* Ge₂H₃Br₂ (space group R3): r2SCAN+D4 magnetic moment 0.0 μB/atom
* RbPbCl3 (space group Pnma): hybrid DFT (HSE06) theoretical least direct gap 4.41 eV
* pseudobrookite TiSc₂O₅: DFT (r2SCAN) formation energy -3.7 eV/atom
* K₂Te₅ (space group C2/m): hybrid DFT (HSE06) theoretical least direct gap 0.83 eV
* potassium tetrafluorogallate (space group Cmcm): DFT (r2SCAN) formation energy -3.0 eV/atom
* L21 InPd₂Gd: DFT (PBE) volume 20 Å³/atom [experiment: volume 19.27 Å³/atom (diffraction)]
* LiClO₄·H₂O (space group P1): DFT (r2SCAN) volume 10 Å³/atom
* CrRbS₂ (space group R3̄m): DFT (r2SCAN) density 3.87 g/cm³, energy above competing phases -22 meV/atom, cohesive energy 3.75 eV/atom